Calculated properties

SevenNet-l3i5 (machine-learned potential) run on BaMnRhP2 in I-4m2, no. 119, neutral P_Mn, 25 atoms per supercell, pure elements as reference finished: defect formation energy = 2.1 eV
TPSS run on V5Ru3 in Cmmm, no. 65 finished: density of states within about 0.4 eV of the Fermi level = 0.954 states/eV per atom
DFT (PBEsol) run on Li5SbO5 in C2/m, no. 12 finished: volume = 10 Å³/atom; vs experiment: volume = 9.64 Å³/atom (diffraction)
optB86b-vdW run on Al5N4As in Cm, no. 8, O_N (site 1 of 2), substitution level 1/12 finished: density of states within about 0.4 eV of the Fermi level = 0.065 states/eV per atom